## GeSb2S4 in R3m, -1.6% biaxial strain in the (0001) plane
rev-vdW-DF2 results
unit-cell parameter a: 3.801 Å
unit cell dimension c: 38.43 Å
density ρ: 4.605 g/cm^3
mean nearest-neighbour (NN) spacing: 2.647 Å
smallest first-neighbour distance of sulfur: 2.508 Å
longest center-to-vertex distance in the S coordination polyhedron: 2.900 Å

## ZrSnS2Se2 in P3m1, -2.4% biaxial strain in the (0001) plane
r2SCAN+D3(BJ) results
unit-cell parameter a: 3.645 Å
unit cell dimension c: 12.24 Å
density ρ: 5.092 g/cm^3
mean nearest-neighbour (NN) spacing: 2.594 Å
smallest first-neighbour distance of sulfur: 2.545 Å
longest center-to-vertex distance in the S coordination polyhedron: 2.570 Å

## C10H10F6IN2P in C2/m, -1.5% biaxial strain in the (100) plane
r2SCAN+D3(BJ) results
unit-cell parameter a: 13.76 Å
lattice constant b: 6.480 Å
unit cell dimension c: 8.037 Å
density ρ: 2.065 g/cm^3
mean nearest-neighbour (NN) spacing: 1.262 Å
smallest first-neighbour distance of phosphorus: 1.617 Å
experimental value: C10H10F6IN2P (C2/m): a = 13.683, b = 6.749, c = 8.405 Å (single crystal, 170 K, single-crystal X-ray diffraction, on the paper's own axes)

## AgCuPS4 in I-4
r²SCAN results
unit-cell parameter a: 5.921 Å
unit cell dimension c: 8.607 Å
density ρ: 3.639 g/cm^3
mean nearest-neighbour (NN) spacing: 2.145 Å
smallest first-neighbour distance of phosphorus: 2.045 Å
longest center-to-vertex distance in the P coordination polyhedron: 2.045 Å

## ordered Hf0.25Zr0.25Ti0.5NbGe in Amm2, at 16 GPa
r²SCAN results
unit-cell parameter a: 5.226 Å
lattice constant b: 5.238 Å
unit cell dimension c: 14.23 Å
density ρ: 8.758 g/cm^3
mean nearest-neighbour (NN) spacing: 2.608 Å
smallest first-neighbour distance of zirconium: 2.597 Å

## In3GaN4 in P3m1
r²SCAN results
unit-cell parameter a: 3.459 Å
unit cell dimension c: 11.26 Å
density ρ: 6.691 g/cm^3
mean nearest-neighbour (NN) spacing: 2.077 Å

## TaSi2C3 in P3m1, at 6 GPa
r²SCAN results
unit-cell parameter a: 3.133 Å
unit cell dimension c: 15.94 Å
density ρ: 6.694 g/cm^3
mean nearest-neighbour (NN) spacing: 1.923 Å

## ordered LaAs0.8Sb0.2 in I4/mmm, -0.75% biaxial strain in the (001) plane
r²SCAN results
unit-cell parameter a: 4.406 Å
unit cell dimension c: 31.40 Å
density ρ: 6.079 g/cm^3
mean nearest-neighbour (NN) spacing: 3.088 Å
smallest first-neighbour distance of lanthanum: 3.060 Å
longest center-to-vertex distance in the La coordination polyhedron: 3.256 Å

## Pb4CdTe5 in C2/m, at 3 GPa
HSE results
unit-cell parameter a: 14.75 Å
lattice constant b: 4.458 Å
unit cell dimension c: 10.89 Å
density ρ: 8.391 g/cm^3
mean nearest-neighbour (NN) spacing: 3.100 Å
smallest first-neighbour distance of cadmium: 3.018 Å

## SrCaTeO5 in Cm
GGA-PBEsol results
unit-cell parameter a: 10.92 Å
lattice constant b: 4.096 Å
unit cell dimension c: 6.652 Å
density ρ: 4.415 g/cm^3
mean nearest-neighbour (NN) spacing: 2.025 Å
lattice parameter β (conventional cell): 122.1 deg

## Sn2Te3 in P1, +0.5% biaxial strain in the (001) plane
HSE results
unit-cell parameter a: 6.538 Å
lattice constant b: 6.627 Å
unit cell dimension c: 9.426 Å
density ρ: 6.076 g/cm^3
mean nearest-neighbour (NN) spacing: 2.875 Å
smallest first-neighbour distance of tin: 2.921 Å

## VBAsO in P4/nmm
r²SCAN results
unit-cell parameter a: 3.566 Å
unit cell dimension c: 8.706 Å
density ρ: 4.581 g/cm^3
mean nearest-neighbour (NN) spacing: 2.088 Å

## MoCo3Si4 in R3, +1% biaxial strain in the (0001) plane
r²SCAN results
unit-cell parameter a: 6.440 Å
unit cell dimension c: 7.949 Å
density ρ: 6.720 g/cm^3
mean nearest-neighbour (NN) spacing: 2.310 Å
smallest first-neighbour distance of cobalt: 2.293 Å
longest center-to-vertex distance in the Co coordination polyhedron: 2.840 Å

## Mn3Pt4Ni in Cmmm, +3.6% uniaxial strain along [100]
GGA-PBEsol results
unit-cell parameter a: 7.626 Å
lattice constant b: 7.613 Å
unit cell dimension c: 3.797 Å
density ρ: 15.12 g/cm^3
mean nearest-neighbour (NN) spacing: 2.680 Å
smallest first-neighbour distance of manganese: 2.673 Å

## Rh3MnAs4 in Pm
r²SCAN results
unit-cell parameter a: 5.632 Å
lattice constant b: 3.648 Å
unit cell dimension c: 6.154 Å
density ρ: 8.712 g/cm^3
mean nearest-neighbour (NN) spacing: 2.452 Å
lattice parameter β (conventional cell): 90.77 deg

## Ca7Bi3O2 in I4/mmm
r²SCAN results
unit-cell parameter a: 4.731 Å
unit cell dimension c: 27.01 Å
density ρ: 5.161 g/cm^3
mean nearest-neighbour (NN) spacing: 2.707 Å
smallest first-neighbour distance of bismuth: 3.244 Å
longest center-to-vertex distance in the Bi coordination polyhedron: 3.460 Å

## SrGaTaO5 in C2/c, +1.5% uniaxial strain along [010]
HSE results
unit-cell parameter a: 6.927 Å
lattice constant b: 9.382 Å
unit cell dimension c: 7.476 Å
density ρ: 6.282 g/cm^3
mean nearest-neighbour (NN) spacing: 1.957 Å
smallest first-neighbour distance of gallium: 1.846 Å

## FePtNi4 in Cmmm, +4.5% biaxial strain in the (100) plane
r²SCAN results
unit-cell parameter a: 3.422 Å
lattice constant b: 11.15 Å
unit cell dimension c: 3.796 Å
density ρ: 11.14 g/cm^3
mean nearest-neighbour (NN) spacing: 2.489 Å
smallest first-neighbour distance of nickel: 2.409 Å

## C12H12N2Te2 in P-1, -1.2% uniaxial strain along [001]
r2SCAN+D3(BJ) results
unit-cell parameter a: 6.699 Å
lattice constant b: 7.480 Å
unit cell dimension c: 7.574 Å
density ρ: 2.321 g/cm^3
mean nearest-neighbour (NN) spacing: 1.218 Å
smallest first-neighbour distance of hydrogen: 1.082 Å

## alpha-trizinc diphosphide in P42/nmc, -1.2% uniaxial strain along [001]
r²SCAN results
unit-cell parameter a: 8.064 Å
unit cell dimension c: 11.18 Å
density ρ: 4.715 g/cm^3
mean nearest-neighbour (NN) spacing: 2.340 Å
smallest first-neighbour distance of phosphorus: 2.312 Å
longest center-to-vertex distance in the P coordination polyhedron: 2.581 Å
experimental value: unstrained Zn3P2 (tetragonal D5_9 type, P42/nmc): density = 4.55 g/cm³; unstrained Zn3P2 (tetragonal, P42/nmc): a = 8.113, c = 11.473 Å

## C6H12N2PdS4 in P-1, at 1.5 GPa
HSE06+D3 results
unit-cell parameter a: 6.196 Å
lattice constant b: 6.870 Å
unit cell dimension c: 7.300 Å
density ρ: 2.233 g/cm^3
mean nearest-neighbour (NN) spacing: 1.272 Å
smallest first-neighbour distance of palladium: 2.302 Å
experimental value: C6H12N2PdS4 (P-1): a = 6.482, b = 7.034, c = 7.68 Å (295 K, X-ray diffraction, on the paper's own axes)

## Al2Ga2N3As in P3m1, -1.2% uniaxial strain along [0001]
r²SCAN results
unit-cell parameter a: 3.340 Å
unit cell dimension c: 11.04 Å
density ρ: 4.831 g/cm^3
mean nearest-neighbour (NN) spacing: 1.963 Å
smallest first-neighbour distance of arsenic: 2.289 Å
longest center-to-vertex distance in the As coordination polyhedron: 2.430 Å

## KLaAs in Imm2
r²SCAN results
unit-cell parameter a: 4.536 Å
lattice constant b: 5.015 Å
unit cell dimension c: 16.64 Å
density ρ: 4.439 g/cm^3
mean nearest-neighbour (NN) spacing: 3.123 Å

## InZnVF6 in P312, spins ferromagnetic
r²SCAN results
unit-cell parameter a: 5.356 Å
unit cell dimension c: 5.803 Å
density ρ: 3.975 g/cm^3
mean nearest-neighbour (NN) spacing: 2.049 Å